Calculated properties

vacancy-ordered double perovskite SnRb₂Br₆ (-2.25% (001) biaxial strain) was studied in GLLB-SC, where its effective mass of electrons equals 0.39 m_e.
K2YAuCl6 in Fm-3m was studied in MS2 (remark: doubtful: it includes the strain energy of another functional's geometry), where its ΔEf equals -1.70 eV per atom.
cubic CdCsBr₃ in Pm-3m, No. 221 (cell parameters taken from CsPbBr₃) was studied in r²SCAN, where its νH equals 0.193, its polycrystalline P-wave velocity equals 2.147 km s⁻¹, its vt (polycrystal) equals 1.324 km s⁻¹ and its Debye characteristic temperature from elastic data equals 125.3 K.
Within LDA, hexagonal ReMoS₄ in P-6m2, No. 187 (cell parameters taken from MoReSe₄) is found to have a DOS near EF (about ±0.2 eV) of 0.499 states/eV per atom.
In experiments on NaO (P-62m), the volume is 12.40 Å³/atom (diffraction). Within LDA, tetragonal NaO in P4₂/mmc, No. 131 is found to have a V/N of 15.7 Å^3/atom.
Experiment gives Au2BaO4 (I41/a) a volume of 15.14 Å³/atom (diffraction). Within MACE-MPA-0 (machine-learned potential), tetragonal Au₂BaO₄ in I4₁/a, No. 88 is found to have a V/N of 16.1 Å^3/atom.
hexagonal MoVS₂Se₂ in P-6m2, No. 187 (under 4.5 GPa) was studied in PBE+D3(BJ), where its volumetric strain equals -6.932 %.
Experiment gives GeBi4Te7 (P-3m1) a = 4.348 Å (trigonal) and a density of 7.638 g/cm³ (trigonal, calculated from lattice parameters). Within rev-vdW-DF2, trigonal GeBi₄Te₇ in P-3m1, No. 164 is found to have a length of lattice vector a of 4.389 angstrom, a cell parameter along the c axis of 23.99 angstrom, a density of 7.476 g/cm3 and an average nearest-neighbor distance of 3.083 angstrom.